Calculated properties

## Sn₃NiAu₂ (R3̄c)
PBE results
cell volume per atom: 22 Å³/atom

## PtNa₂H₄ (I4/mmm), (100)-plane biaxial strain: -3%
PET-OMAD-S (machine-learned potential) results
cell volume per atom: 12 Å³/atom
measured: unstrained PtNa2H4 (I4/mmm): volume 13.49 Å³/atom (diffraction)

## NbTaZrN₃ (Imm2)
PET-OMat-S (machine-learned potential) results
cell volume per atom: 11 Å³/atom

## YSc2InN4 (P2/m), +3.6% biaxial strain in the (001) plane
PBEsol results
cell volume per atom: 13 Å³/atom

## zinc-blende InP (F-43m)
PET-MAD-S 1.6 (machine-learned potential) results
cell volume per atom: 26 Å³/atom
measured: volume 25.03 Å³/atom (diffraction)

## Ag (Fm-3m)
optB88-vdW results
cell volume per atom: 18 Å³/atom
measured: volume 17.06 Å³/atom (diffraction)

## MoTaS₃Se (P3m1), (0001)-plane biaxial strain: -0.8%
rev-vdW-DF2 results
cell volume per atom: 19 Å³/atom

## quartz-type GeO₂
r²SCAN results
cell volume per atom: 14 Å³/atom
measured: volume 13.53 Å³/atom (diffraction)

## Ru₄Ge₃Si (R3)
PBE results
cell volume per atom: 14 Å³/atom

## CaMgH4 (P4/mmm)
PET-MAD-S 1.6 (machine-learned potential) results
cell volume per atom: 11 Å³/atom

## AlGaInSb₃ (P3m1)
PET-MAD-S 1.6 (machine-learned potential) results
cell volume per atom: 31 Å³/atom

## HfTiCN (P4/mmm), (001)-plane biaxial strain: +1.5%
PBE results
cell volume per atom: 11 Å³/atom

## BiTlS₂ (R3̄m), external pressure of 1 GPa
MACE-MPA-0 (machine-learned potential) results
cell volume per atom: 27 Å³/atom
measured: BiTlS2 (R-3m) at ambient pressure: volume 26.59 Å³/atom (295 K, diffraction)

## Hg₂Cd₄SeSTe₄ (C2)
PET-OMat-S (machine-learned potential) results
cell volume per atom: 34 Å³/atom

## CdTe
AM05 results
cell volume per atom: 35 Å³/atom
measured: volume 34.01 Å³/atom (diffraction)

## Co2PtRh (Cmmm)
PBE results
cell volume per atom: 13 Å³/atom

## B₄NPAs₂ (Pmm2), external pressure of 3 GPa
GFN1-xTB (tight binding) results
cell volume per atom: 13 Å³/atom

## AuNa₃I₄ (R3̄m)
PET-MAD-S 1.6 (machine-learned potential) results
cell volume per atom: 32 Å³/atom

## Cd3HgSe4 (P-43m)
PET-MAD-S 1.6 (machine-learned potential) results
cell volume per atom: 29 Å³/atom

## PtCoFe6 (R-3m)
EAM (force field) results
cell volume per atom: 12 Å³/atom

## Nb₆W (Fmmm), uniaxial strain ε = +1.2% along [100]
PBEsol results
cell volume per atom: 17 Å³/atom

## SnGeO₄ (Cmmm)
r²SCAN results
cell volume per atom: 11 Å³/atom

## PtS (P4₂/mmc), (100)-plane biaxial strain: +1.5%
GFN1-xTB (tight binding) results
cell volume per atom: 19 Å³/atom
measured: unstrained PtS (P42/mmc): volume 18.36 Å³/atom (diffraction)

## GaIn₃P₃Sb (Pmm2)
PET-MAD-S 1.6 (machine-learned potential) results
cell volume per atom: 26 Å³/atom

## tetragonal PbCsI₃
PET-MAD-S 1.6+D3(BJ) (machine-learned potential) results
cell volume per atom: 48 Å³/atom
measured: PbCsI3 (Pnma): volume 47.46 Å³/atom (295 K, diffraction)

## AlGa₃In₂As₆ (Cm)
PET-OMat-S (machine-learned potential) results
cell volume per atom: 26 Å³/atom

## AlGaInN₃ (P3m1), external pressure of 3 GPa
PET-OMat-S (machine-learned potential) results
cell volume per atom: 13 Å³/atom

## delafossite InCuO₂ (R3̄m)
PET-MAD-S 1.6 (machine-learned potential) results
cell volume per atom: 14 Å³/atom
measured: volume 13.60 Å³/atom (diffraction)

## Zr₅PbBa₄O₁₅ (Cmmm)
r2SCAN+rVV10 results
cell volume per atom: 15 Å³/atom

## WSTe (R3m), (0001)-plane biaxial strain: -0.5%
PBE+D3(BJ) results
cell volume per atom: 20 Å³/atom

## Sn₄Fe₂LaSm (Cmcm)
PBE results
cell volume per atom: 24 Å³/atom

## Cu₃Pt₂Co₃ (P4mm), (001)-plane biaxial strain: -1%
SevenNet-l3i5 (machine-learned potential) results
cell volume per atom: 12 Å³/atom